Calculated properties

Compound, Symmetry, Case, Theory, Remark, Result, measured
AuCu3-type YIn3, Pm-3m, "(111) surface, 8.1 Å film", LDA, -, calculated band gap 0.00 eV, "bulk YIn3 (Pm-3m): band gap = 0 eV (a metal, no gap)"
SrGaAl(11-20) surface, "P-6m2, #187", 8.7 Å film, PBEsol, -, workfunction 3.61 eV, -
Sb4Se3Te3(010) surface, "C2/m, #12", 8.3 Å film, r2SCAN, -, CBM depth below vacuum 4.03 eV, -
HfTaSi2(11-20) surface, "R-3m, #166", 3.7 Å film, PBEsol, -, workfunction 4.34 eV, -
rutile (titanium dioxide), -, "H substitutional on O, 1 in 16", r2SCAN, -, "lattice parameter a 4.611 Å; c 2.957 Å; ⟨d_NN⟩ (dopant site, 3-fold coordination) 2.116 Å; change in average atomic volume 0.748 %", -
SnBiSbTe4, R3m, -, LAK, doubtful: it includes the strain energy of another functional's geometry, E_f -0.10 eV/atom, -
C54 TiSi2, Fddd, "(010) surface, 10.2 Å film", AM05, -, DOS near E_F (about ±0.2 eV) 0.529 states/eV per atom, -
Bi5SbTe3Se6, -, freestanding sheet, LDA, -, calculated band gap 0.55 eV, -
Mg2CdZnS4(11-20) surface, "P3m1, #156", 4.0 Å film, RPBE, -, calculated min. direct gap 3.391 eV, -
ZrCuSiAs, P4/nmm, "neutral As-on-Cu antisite, 32-atom cell", PBE, -, DOS near E_F (about ±0.4 eV) 0.279 states/eV per atom, -
Sc2InGaAl2N6, "Amm2, #38", -, PBE, doubtful: the cell and its end members may not have kept one structure, alloy formation enthalpy from the I4mm parent compounds ScInAlN3 and ScGaAlN3 15.18 meV atom⁻¹, -
Al6As5Sb, P3m1, "neutral Al vacancy (site 4 of 6), 36-atom cell, from the pure elements", PET-OMat-S (machine-learned potential), -, E_f 3.18 eV, -
CeCo2Si2, "I4/mmm, #139", "neutral vacant Ce site, 25-atom cell, from the pure elements", RPBE, doubtful: it includes the strain energy of another functional's geometry, E_f 3.72 eV, -
Al4As3Sb, "P3m1, #156", "neutral vacant Al site (site 1 of 4), 32-atom cell, from the pure elements", PBE, doubtful: it includes the strain energy of another functional's geometry, E_f 3.13 eV, -
CoNiSi4(100) surface, "C2/m, #12", 12.3 Å film, PBEsol, -, surface formation energy 1.54 J m⁻², -
Au4Ag(001) surface, "C2/m, #12", 12.3 Å film, PBE+D3, doubtful: it includes the strain energy of another functional's geometry, surface formation energy 1.56 J m⁻², -
CuPt-type PtAg(10-10) surface, -, 4.1 Å film, PBE, -, average nearest-neighbour interatomic distance 2.720 Å; height difference between the highest and lowest nuclei in the film 2.604 Å; minimum nearest-neighbour distance 2.625 Å, -
YGa2ScN4, "P-42m, #111", -, PBEsol, -, mean atomic volume 13.6 Å³ per atom, -
MgNi4S6, R-3, "(0001) surface, 10.7 Å film", PBEsol, -, average nearest-neighbour interatomic distance 2.236 Å; height difference between the highest and lowest nuclei in the film 9.568 Å; minimum nearest-neighbour distance 2.170 Å, -
L12 TaCo3(111) surface, -, 10.4 Å film, PBEsol, -, surface formation energy 3.11 J m⁻², -
Mg3ZnSi4O12, "C2, #5", -, rigid-ion Morse (force field), -, mean atomic volume 11.1 Å³ per atom, -
hexagonal indium nitride(11-20) surface, -, 5.3 Å film, HSE06, -, CBM depth below vacuum 4.56 eV, InN (P63mc): electron affinity = 5.8 eV (approximate)
Y3NiPd2Al3, "P-6, #174", -, r2SCAN+rVV10, -, mean atomic volume 19.2 Å³ per atom, -
SnGe9, "R3m, #160", "neutral vacant Ge site (site 7 of 9), 30-atom cell, Sn-rich", LDA, doubtful: it includes the strain energy of another functional's geometry, E_f 2.95 eV, -
TiS2 (titanium disulfide), "P-3m1, #164", "freestanding sheet, 2 layers", LDA (VWN), doubtful, DOS near E_F (about ±0.2 eV) 0.163 states/eV per atom, -
SnGe, F-43m, -, LDA, -, E_f 0.04 eV/atom, -
GeBi4Te7, P-3m1, "neutral Bi vacancy (site 2 of 2), 36-atom cell, from the pure elements", PET-OMat-S (machine-learned potential), doubtful: it includes the strain energy of another functional's geometry, E_f 1.83 eV, -
TiSSe, P3m1, "Sb substituting for Se (site 2 of 3), 16.7% Sb", LDA, -, DOS near E_F (about ±0.4 eV) 0.349 states/eV per atom, -
Hf5ZrNi3Pt3Ge6, "Pmm2, #25", -, PET-OMat-S (machine-learned potential), -, G_H 67.75 GPa; VRH Young's modulus 175.0 GPa; highest Gamma-point phonon wavenumber of the calculated cell 248.4 cm-1; alloy formation enthalpy from the P-4m2 parent compounds Zr2NiPtGe2 and Hf2NiPtGe2 -0.504 meV atom⁻¹, -
TaNbP4, Cm, "(010) surface, 9.7 Å film", HSE06, -, calculated band gap 0.00 eV, -
TaNb5AsP5, "Cm, #8", -, PBE, -, calculated energy gap between occupied and unoccupied states 0.000 eV, -
Pd5CdAs, P4/mmm, -, r2SCAN, -, lattice parameter a 4.014 Å; c 7.041 Å, "a = 3.976, c = 6.987 Å (powder XRD)"